## MoSe$_2$, sheet, biaxial in-plane strain ε = +1%
DFT (PBEsol) results
conduction band minimum below the vacuum level: 3.91 eV

## tetragonal Rb$_2$FBr in P4/mbm, [100] axis strained uniaxially by +1%
DFT (r2SCAN) results
computed direct gap E$_g$,dir: 4.354 eV

## NbWCN in Pmm2
DFT (PBE) results
cell volume per atom: 10.7 Å³/atom

## calcite-type AlBO$_3$
DFT (PBE) results
hole effective mass (harmonic mean over directions): 1.293 mₑ

## PtCdSb3 in I4mm
DFT (PBEsol) results
remark: doubtful: it includes the strain energy of another functional's geometry
formation energy: 0.09 eV atom⁻¹

## Cd2PtZn in P4/mmm
DFT (PBEsol) results
formation energy: -0.12 eV atom⁻¹

## Al2NP in P-4m2
DFT (PBEsol) results
formation energy: -0.76 eV atom⁻¹

## monoclinic BaSrBi$_2$Sb$_2$ in Cm
DFT (PBE) results
avg. NN distance at the Sr site (10 neighbors): 3.653 Å

## tetragonal Au$_2$In in I4/mmm, constrained to the Au$_2$Al lattice
DFT (PBEsol) results
frequency of the lowest Γ-point optical mode (negative values denote imaginary frequencies): 128.7 cm-1

## trigonal SnPd$_4$Te$_5$Se$_5$ in P3m1
r²SCAN+rVV10 results
cell volume per atom: 23.2 Å³/atom

## tetragonal RbAgO in I4/mmm, -0.5% (100) biaxial strain
DFT (r2SCAN) results
cell length c: 5.772 Å
crystallographic density D$_x$: 4.777 g cm⁻³
average nearest-neighbour interatomic distance: 2.309 Å
minimum first-shell distance around O: 2.051 Å
first-shell O bond distance (max.): 2.051 Å
(100) out-of-plane strain: 0.398 %
experiment: unstrained RbAgO (I4/mmm): a = 10.025, c = 5.67 Å

## rutile SnO2 in P42/mnm, -3% uniaxial strain along [001]
DFT (PBE) results
remark: without LO-TO splitting
highest phonon wavenumber at q = 0 (without LO–TO splitting): 729 cm-1
experiment: unstrained SnO2 (rutile, P42/mnm): highest zone-centre phonon = 782 cm⁻¹ (single crystal, B2g, Raman active)

## orthorhombic Ti$_3$Zn in Pmm2, -0.75% (001) biaxial strain
PET-OMat-S (machine-learned potential) results
cell volume per atom: 16.3 Å³/atom

## zinc-blende MgSe
PBE+U results
cell volume per atom: 26.9 Å³/atom

## Janus SnSSe
optB88-vdW results
arithmetic mean of the Voigt and Reuss shear moduli: 19.06 GPa
isotropic Young's modulus in the Voigt–Reuss–Hill (VRH) scheme: 48.24 GPa
stiffness matrix element C11: 102.5 GPa
stiffness matrix element C12: 29.05 GPa
stiffness matrix element C13: 17.77 GPa

## orthorhombic Ba$_3$Ti$_2$SnO$_9$ in Cmmm, at 2.5 gigapascals
DFT (r2SCAN) results
a: 5.687 Å
b lattice parameter: 17.06 Å
cell length c: 4.034 Å
crystallographic density D$_x$: 6.537 g cm⁻³
average nearest-neighbour interatomic distance: 2.147 Å
minimum first-shell distance around Ba: 2.766 Å

## Au2AgSn in P-6m2
PBE+D3(BJ) results
cell volume per atom: 21.7 Å³/atom

## tetragonal SbAl$_2$NP$_2$ in I$\bar{4}$m2
DFT (PBE) results
crystallographic density D$_x$: 3.708 g cm⁻³
average nearest-neighbour interatomic distance: 2.227 Å
a: 3.697 Å
cell length c: 16.49 Å
avg. NN distance at the Sb site (4 neighbors): 2.652 Å

## trigonal ScGaN$_2$ in P3m1, constrained to the InGaN$_2$ lattice
DFT-LDA results
arithmetic mean of the Voigt and Reuss shear moduli: 61.94 GPa
isotropic Young's modulus in the Voigt–Reuss–Hill (VRH) scheme: 162.1 GPa
stiffness matrix element C11: 250.9 GPa
stiffness matrix element C12: 96.10 GPa
stiffness matrix element C13: 87.76 GPa

## Ge3Bi2Te6 in R3m, +1% biaxial strain in the (0001) plane
DFT-LDA results
DOS within ~0.4 eV of E$_F$: 0.243 states/eV per atom
ΔE vs. the undeformed cell: 1.313 meV per atom
mean in-plane stress σ$_∥$ (positive = tensile): 0.755 GPa

## vacancy-ordered double perovskite Cs$_2$TeI$_6$, +3.6% shear, axes [110] and [001]
PBE0@PBE results
computed direct gap E$_g$,dir: 2.728 eV

## CuPt-ordered InGaAs$_2$
DFT-LDA results
cell volume per atom: 24.9 Å³/atom

## TiO$_2$-II in Pbcn
RPBE results
computed E$_{gap}$: 2.67 eV
experiment: TiO2 (Pbcn): band gap = 3.18 eV (powder, nanostructure, valence-loss EELS and UV-VIS diffuse reflectance)

## BaZrNi10 in P6/mmm
PET-OMat-S (machine-learned potential) results
bulk modulus K: 139 GPa

## wurtzite GaN in P6$_3$mc, +3.6% (0001) biaxial strain
Stillinger-Weber (force field) results
cell volume per atom: 12.0 Å³/atom
experiment: unstrained GaN (P63mc): volume = 11.52 Å³/atom (diffraction)

## trigonal Al$_3$PAs$_2$ in P3m1
DFT (PBEsol) results
frequency of the lowest Γ-point optical mode (negative values denote imaginary frequencies): 66.56 cm-1

## In3AlSb2As2 in C2, +0.8% biaxial strain in the (100) plane
DFT (r2SCAN) results
ΔE vs. the undeformed cell: 0.897 meV per atom
mean in-plane stress σ$_∥$ (positive = tensile): 0.599 GPa

## IrRuNi2Si4 in Pm
PET-OMat-S (machine-learned potential) results
bulk modulus K: 174 GPa

## trigonal Sr$_4$AlGa$_3$Si$_4$H$_4$ in P3m1
DFT (PBE) results
computed E$_{gap}$: 0.33 eV

## Mg12NiGeSi4 in P-62m
DFT (PBE) results
net magnetization: 0.00 Bohr magnetons per atom

## cubic Ba2BiTaO6 in Fm-3m, +1% uniaxial strain along [111]
PET-MAD-S 1.6 (machine-learned potential) results
ΔE vs. the undeformed cell: 0.528 meV per atom
uniaxial tensile stress (negative in compression): 1.064 GPa

## orthorhombic GaAl$_6$PAs$_6$ in Imm2
DFT (PBEsol) results
cell volume per atom: 23.1 Å³/atom